Simulation summary

[BLYP] spinel Fe2O4Zn (Fd-3m, cubic): volume = 11 Å³ per atom; vs experiment: volume 10.74 Å³/atom (diffraction)
[rVV10] rock-salt CaS (Fm-3m): volume = 23 Å³ per atom; vs experiment: volume 23.03 Å³/atom (diffraction)
[r2SCANh] D023 HfAl3 (I4/mmm): volume = 17 Å³ per atom
[optB88-vdW] ClO8Pb2Se2V (P2_1, monoclinic): volume = 16 Å³ per atom; vs experiment: volume 15.75 Å³/atom (293 K, diffraction)
[PBE0] L12 AlZr3: volume = 21 Å³ per atom; vs experiment: volume 21.18 Å³/atom (diffraction)
[PBE0] Bi2WO6 (Pca21): volume = 14 Å³ per atom; vs experiment: volume 13.55 Å³/atom (diffraction)
[r2SCAN+D3] Ce3Ga3Ge2O10S3 (P-62c, hexagonal): volume = 15 Å³ per atom
[B3LYP] KBO2 (R-3c): volume = 15 Å³ per atom; vs experiment: volume 14.37 Å³/atom (diffraction)
[B3LYP] IrS2 (Pnma): volume = 17 Å³ per atom; vs experiment: volume 16.54 Å³/atom (diffraction)
[PBE0] Mn3Sn (P63/mmc): volume = 18 Å³ per atom; vs experiment: volume 15.77 Å³/atom (diffraction)
[MACE-MPA-0 (a learned potential that was trained on PBE), at its own relaxed structure and not DFT's] Cl5Ta (C2/m, monoclinic): volume = 34 Å³ per atom; vs experiment: volume 26.38 Å³/atom (193 K, diffraction)
[DFT-PBEsol] B2CeCo3 (P6/mmm, hexagonal): volume = 11 Å³ per atom; vs experiment: volume 11.23 Å³/atom (diffraction)
[HSE06+D3] chalcopyrite CuGaSe2 (I-42d): volume = 21 Å³ per atom; vs experiment: volume 21.76 Å³/atom (293 K, diffraction)
[BEEF-vdW] CrB-type PdZr: volume = 19 Å³ per atom
[SCAN] L12 Mn3Ir (Pm-3m): volume = 14 Å³ per atom
[revPBE] N6Sr (Fddd, orthorhombic): volume = 16 Å³ per atom
[r2SCAN+D3] γ-AlLiO2: volume = 10 Å³ per atom; vs experiment: volume 10.43 Å³/atom (345 K, diffraction)
[BLYP] GaS9SbTb4 (Aea2, orthorhombic): volume = 24 Å³ per atom; vs experiment: volume 21.94 Å³/atom (293 K, diffraction)
[AFQMC] fluorite-type SrCl2 (Fm-3m), on the r2SCAN+rVV10 structure (remark: in a supercell of 6 atoms, carried to the infinite crystal by the RPA): volume = 28 Å³ per atom; vs experiment: volume 28.30 Å³/atom (diffraction)
[r2SCAN+D4] orthorhombic Br2Pb: volume = 31 Å³ per atom; vs experiment: volume 30.32 Å³/atom (diffraction)
[r2SCAN0] tetradymite-type Sb2SeTe2: volume = 32 Å³ per atom; vs experiment: volume 30.32 Å³/atom (302 K, diffraction)
[vdW-DF-cx] hexagonal Ce2O3: volume = 15 Å³ per atom; vs experiment: Ce2O3 (P321): volume 15.80 Å³/atom (diffraction)
[revPBE+D3] γ-CuTi-type AgZr: volume = 19 Å³ per atom; vs experiment: volume 19.85 Å³/atom (diffraction)
[revPBE] antifluorite Na2O: volume = 15 Å³ per atom; vs experiment: volume 14.25 Å³/atom (diffraction)
[vdW-DF2] NaCl-type CsH: volume = 34 Å³ per atom; vs experiment: volume 32.40 Å³/atom (diffraction)
[r2SCAN-L] WCl4 (C2/m): volume = 24 Å³ per atom
[r2SCANh] face-centered tetragonal In: volume = 26 Å³ per atom; vs experiment: volume 26.14 Å³/atom (diffraction)
[PBE+D3] K3YF6 (P21/c): volume = 19 Å³ per atom
[MS2] strontianite (SrCO3) (Pnma): volume = 13 Å³ per atom; vs experiment: volume 12.76 Å³/atom (diffraction)
[r2SCAN+rVV10] D022 TaPd3 (I4/mmm): volume = 15 Å³ per atom; vs experiment: volume 15.01 Å³/atom (diffraction)
[DFT-PBEsol] orthorhombic α-CCuNS: volume = 16 Å³ per atom; vs experiment: volume 16.53 Å³/atom (diffraction)
[B3LYP] NNd (Fm-3m, cubic): volume = 18 Å³ per atom; vs experiment: volume 17.08 Å³/atom (diffraction)